Calculated properties

DFT (r2SCAN) predicts that tetragonal AgMg₈Hg₇Te₁₆ [P4̄] has a density of 5.66 g/cm³, an energy above competing phases of 35 meV/atom, a cohesive energy of 2.34 eV/atom and a states at Fermi level of 0.32 per eV per atom. the study of doping limits (r2SCAN+rVV10, against HSE06's band edges) predicts that monoclinic Ag₃SbSe₂S₂ [C2] has a n-type doping limit below the conduction-band bottom of 0.05 eV. DFT (r2SCAN) predicts that orthorhombic Ba₃NTe [Cmcm] has a shear modulus of 12 GPa and a Young's modulus of 31 GPa. DFT (r2SCAN) predicts that the (321) surface of tetragonal LiMg₁₁Zn₄Te₁₆ [I4̄2m] has a surface energy of 0.5 J/m2. r2SCANh predicts that monoclinic TaVO₅ [P2₁/c] has a volume of 11 Å³/atom. As measured, TaVO5 (Pnma) has a volume of 16.19 Å³/atom (diffraction). DFT (r2SCAN) predicts that Sr3V2O8 [R-3m] has an electronic permittivity by r2SCAN of 3.59. G0W0 with spin-orbit coupling predicts that tetragonal Sr₁₁P₆O₂ [P4̄m2] has a theoretical band gap of 2.0 eV. DFT (r2SCAN) predicts that cubic LaPb₇ [Fm3̄m] has a formation energy of -0.2 eV/atom. DFT (r2SCAN) predicts that monoclinic CsPd₁₅B₂S₂ [C2] has a magnetic moment of 0.0 μB/atom. DFT (r2SCAN) gives the neutral Ni vacancy (V_Ni) in monoclinic NiPd₃Si₄ [C2/m] a change of the net moment by a vacancy of 0.00 μB. DFT (r2SCAN) gives monoclinic NaAgAu₂Ti₂O₆ [C2/m] a volume of 13 Å³/atom. DFT (r2SCAN) predicts that trigonal Ti₃₅N₃₆ [P3̄1m] has a formation energy of -1.9 eV/atom. r2SCAN+rVV10 predicts that Ca3In4O9 [C2/m] has a shear modulus of 68 GPa and a Young's modulus of 178 GPa. DFT (r2SCAN) gives monoclinic Mg₂V₂O₇ [C2/m] a shear modulus of 45 GPa and a Young's modulus of 119 GPa. r2SCAN+rVV10 gives monoclinic CsInS₂ [C2/c] a formation energy of -1.2 eV/atom. r2SCAN+rVV10 predicts that the (111) surface of tetragonal Li₇CuGa₈S₁₆ [P4̄] has a surface energy of 0.7 J/m2. DFT (r2SCAN) gives triclinic Ba₇CuAl₁₇Se₃₂ [P1] a volume of 29 Å³/atom. r2SCAN+U predicts that the neutral O vacancy (Vac_O) in monoclinic LiVO₃ [P2₁/c] (O-rich) has a formation energy of 2.8 eV. DFT (r2SCAN) predicts that orthorhombic Sr₃AsN [Pnma] has a formation energy of -1.1 eV/atom. r2SCAN+D4 predicts that Au4Bi2Sb3 [P63/mmc] has a volume of 25 Å³/atom. DFT (r2SCAN) predicts that orthorhombic Nb₅C₆ [Cmmm] has a formation energy of -0.2 eV/atom. DFT (r2SCAN) gives orthorhombic Ti₂NiPt [Pmmn] (remark: the magnetic order is undecided) a magnetic moment of 0.0 μB/atom. DFT (r2SCAN) predicts that tetragonal Fe₂Ga [P4/mmm] has a formation energy of -0.1 eV/atom. G0W0 with spin-orbit coupling gives hexagonal MoO₃ [P6₃/m] a theoretical band gap of 5.0 eV. When MoO3 (Pnma) is measured, the band gap is 2.9 eV (direct).